Simulation summary

- L21 Co$_{2}$ZnGe (110), 8.0 Å film: LDA calculated band gap 0.00 eV
- Ge3SSeTe (11-20) surface (space group P3m1, No. 156), 9.9 Å thick film: HSE06 (remark: doubtful: the cells may differ in a second way, such as a distortion that only some of them made, so their differences needn't come from the stated change) calculated band gap 0.92 eV
- Zr2NbN3 (space group P-3m1), (10-10) surface, 11.0 Å film: PBEsol calculated band gap 0.00 eV
- MgCaO$_{2}$ (10-10) (space group R-3m, #166), 5.5 Å film: PBE calculated band gap 2.40 eV
- Zr$_{4}$S$_{6}$TeSe, 2D sheet: HSE06 calculated band gap 0.93 eV
- RuGe (110) (space group Pm-3m, #221), 12.9 Å film: HSE06 calculated band gap 0.00 eV [experimental value: bulk RuGe (B20 cubic, P213): band gap 0.15 eV (ceramic, electrical resistivity)]
- sphalerite-type cadmium(II) telluride (110), 4.7 Å film: revPBE+D3(BJ) calculated band gap 2.02 eV [experimental value: bulk CdTe (zinc blende, F-43m): band gap 1.5 eV]
- KAlTe$_{2}$ (space group I4/mcm, #140): HSE03 calculated band gap 2.21 eV